Simulation summary

lacunar spinel AlMo4S8 in F-43m; DFT-PBEsol; density 4.911 g/cm3; mean nearest-neighbour (NN) spacing 2.310 Å; unit-cell edge length a 9.664 Å [experiment: a = 9.719 Å (diffraction)]
Al3Co in P4/mmm, +2.4% uniaxial strain along [100], other dimensions held; PET-OMat-S (machine-learned potential); E(ε) − E(0) 5.281 meV/atom; uniaxial stress (tension positive) 4.774 GPa
In2AlAs3 in I-4m2; revTPSS; calculated band gap 0.5 eV
Mn2SSe in C2/m, +1.6% uniaxial strain along [001]; WC+SOC; net magnetization 0.0 μB per atom
La5N4P in C2/m; PBE+D3; average volume per atom 20 Å³/atom
ZnCuRh4O8 in F-43m; MACE-MPA-0 (machine-learned potential); G_VRH 40.78 GPa; aggregate Young's modulus Y (VRH) 112.7 GPa; single-crystal elastic constant C11 194.8 GPa; single-crystal elastic constant C12 140.2 GPa; single-crystal elastic constant C44 53.41 GPa
InLiSe2 in Pna2_1; DFT-r2SCAN; average volume per atom 26 Å³/atom
γ-HMnO2 in P21/c, at 4 GPa; DFT-r2SCAN; net magnetization 0.0 μB per atom
Bi2O2S in I4/mmm; DFT-PBEsol; average volume per atom 17 Å³/atom
NbTaK2O6 in P4/mmm; SevenNet-0 (machine-learned potential); formation energy -2.6 eV atom⁻¹
InP in P-6m2; DFT-PBEsol; bulk modulus K 71 GPa [experiment: InP (F-43m): bulk modulus = 72.5 GPa]
BiZnK4As in R3m; HSE06@PBE; calculated band gap 1.0 eV